Computed values

* zinc-blende SnC: HSE06 calculated band gap 1.64 eV
* Sb2Se2S [Pnma]: HSE06+D3 calculated band gap 1.34 eV [measured: Sb2Se2S (alloy, Pnma): band gap = 1.25 eV (nanostructure, optical absorption)]
* InAsF6 [R-3]: HSE06 calculated band gap 4.51 eV
* V(OH)F [R3m, No. 160]: HSE06 calculated band gap 3.16 eV
* Cu₃Au₃Sn₄Si₆P₁₂ [R3m, No. 160]: HSE06 calculated band gap 0.40 eV
* MoB₂S₄ [R3m, No. 160]: HSE06 calculated band gap 1.87 eV
* rock-salt ScSb [Fm3̄m, No. 225]: r2SCAN calculated band gap 0.00 eV
* ScTaMn₃Co [P2₁3, No. 198]: r2SCAN calculated band gap 0.00 eV
* NaSnSi2As3 [P63]: r2SCAN calculated band gap 0.00 eV
* G-phase Ta₆Co₁₆Si₇: r2SCAN calculated band gap 0.00 eV
* Zn2TiO4 [P4122]: B3LYP calculated band gap 4.44 eV [measured: Zn2TiO4 (cubic inverse spinel, Fd-3m): optical gap = 3.56 eV (direct Tauc plot, phase assigned within multiphase powder, diffuse reflectance Tauc plot)]
* KOCN [R3m, No. 160]: HSE06 calculated band gap 5.80 eV